DFT results

[rVV10] Heusler Rh2MnGe: average volume per atom = 14.2 Å³ per atom
[HSE06] cubic AlSb: average volume per atom = 29.4 Å³ per atom [experimental value: volume 28.86 Å³/atom (diffraction)]
[PET-OMATPES (a learned potential that was trained on r2SCAN), at its own relaxed structure and not DFT's] PbB4O7 (space group Pmn21): average volume per atom = 8.6 Å³ per atom [experimental value: volume 8.58 Å³/atom (293 K, diffraction)]
[optB88-vdW] sillenite Bi12TiO20: average volume per atom = 16.3 Å³ per atom [experimental value: volume 16.09 Å³/atom (293 K, diffraction)]
[OFR2] α-ZrPt: average volume per atom = 18.9 Å³ per atom [experimental value: ZrPt (Pm-3m): volume 18.13 Å³/atom (diffraction)]
[optB88-vdW] NbRh3 (space group Pm-3m): average volume per atom = 14.8 Å³ per atom [experimental value: volume 14.34 Å³/atom (diffraction)]
[vdW-DF-cx] A15 Mo3Al (space group Pm-3n): average volume per atom = 15.0 Å³ per atom
[r2SCAN+D3] orthorhombic CsLiSO4 (space group Pnma): average volume per atom = 15.8 Å³ per atom [experimental value: volume 16.19 Å³/atom (diffraction)]
[r2SCAN+D3] δ-Y2S3 (space group P21/m): average volume per atom = 23.6 Å³ per atom [experimental value: volume 23.57 Å³/atom (293 K, diffraction)]
[PBEsol] hexagonal ZrCl3 (space group P63/mcm): average volume per atom = 29.4 Å³ per atom [experimental value: ZrCl3 (C2/m): volume 40.84 Å³/atom (diffraction)]
[BLYP] monoclinic MoOCl2 (space group C2/m) (remark: it relaxed far from the starting structure): average volume per atom = 35.0 Å³ per atom
[PBEsol] monoclinic TiS3 (space group P21/m): average volume per atom = 18.1 Å³ per atom [experimental value: volume 18.12 Å³/atom (293 K, diffraction)]
[r2SCAN+rVV10] PtPb (space group P63/mmc): average volume per atom = 21.9 Å³ per atom [experimental value: volume 21.49 Å³/atom (diffraction)]
[HSE06+D3] monoclinic WCl4 (space group C2/m): average volume per atom = 22.6 Å³ per atom
[MS2] K2CrO4 (space group Pnma): average volume per atom = 16.7 Å³ per atom [experimental value: volume 16.84 Å³/atom (diffraction)]
[B3LYP] δ-VN: average volume per atom = 9.4 Å³ per atom [experimental value: volume 8.82 Å³/atom (293 K, diffraction)]